langbeinite-type Tl2Cd2(SO4)3: theory against experiment

### Volume
| source | value | notes |
|---|---|---|
| r²SCAN | 14.83 Å³/atom | calculated |
| HSE06 | 15.34 Å³/atom | calculated |
| PBEsol | 14.78 Å³/atom | calculated |
| AM05 | 15.18 Å³/atom | calculated |
| LDA | 13.99 Å³/atom | calculated |
| PBE | 15.69 Å³/atom | calculated |
| vdW-DF3-opt2 | 14.56 Å³/atom | calculated |
| MS2 | 14.79 Å³/atom | calculated |
| RPBE | 16.69 Å³/atom | calculated |
| BLYP | 16.33 Å³/atom | calculated |
| rVV10 | 14.79 Å³/atom | calculated |
| HSEsol | 14.68 Å³/atom | calculated |
| PBE0 | 15.29 Å³/atom | calculated |
| BEEF-vdW | 15.94 Å³/atom | calculated |
| experiment | 14.89 Å³/atom | 295 K, diffraction |
| experiment | 14.69 Å³/atom | diffraction |

### C12
| source | value | notes |
|---|---|---|
| r2SCAN+D4 | 17.4 GPa | calculated |
| r2SCAN+rVV10 | 24.8 GPa | calculated |
| rVV10 | 22.2 GPa | calculated |
| optB88-vdW | 18 GPa | calculated |
| SCAN | 24 GPa | calculated |
| vdW-DF-cx | 20.5 GPa | calculated |
| optB86b-vdW | 21.6 GPa | calculated |
| experiment | 30.6 GPa | I (cubic), single crystal, Brillouin scattering |

### C44
| source | value | notes |
|---|---|---|
| vdW-DF-cx | 19.6 GPa | calculated |
| SCAN | 17.2 GPa | calculated |
| r2SCAN+rVV10 | 21.9 GPa | calculated |
| r2SCAN+D4 | 21 GPa | calculated |
| rVV10 | 19.1 GPa | calculated |
| optB86b-vdW | 19.4 GPa | calculated |
| optB88-vdW | 18.4 GPa | calculated |
| experiment | 19.5 GPa | I (cubic), single crystal, Brillouin scattering |

### Lattice constant a
| source | value | notes |
|---|---|---|
| RPBE | 10.83 Å | calculated |
| BEEF-vdW | 10.66 Å | calculated |
| HSEsol | 10.37 Å | calculated |
| MS2 | 10.4 Å | calculated |
| optB86b-vdW | 10.35 Å | calculated |
| r2SCAN+D4 | 10.3 Å | calculated |
| PBE0 | 10.51 Å | calculated |
| LDA | 10.21 Å | calculated |
| PBE | 10.61 Å | calculated |
| BLYP | 10.75 Å | calculated |
| vdW-DF-cx | 10.32 Å | calculated |
| r²SCAN | 10.4 Å | calculated |
| HSE06 | 10.52 Å | calculated |
| PBEsol | 10.39 Å | calculated |
| experiment | 10.421 Å | 295 K, diffraction |
| experiment | 10.385 Å | langbeinite |
| experiment | 10.374 Å | diffraction |

### C11
| source | value | notes |
|---|---|---|
| r2SCAN+D4 | 64.7 GPa | calculated |
| r2SCAN+rVV10 | 71.5 GPa | calculated |
| SCAN | 76.4 GPa | calculated |
| optB86b-vdW | 65.4 GPa | calculated |
| rVV10 | 66.4 GPa | calculated |
| optB88-vdW | 62.7 GPa | calculated |
| vdW-DF-cx | 63.8 GPa | calculated |
| experiment | 78 GPa | I (cubic), single crystal, Brillouin scattering |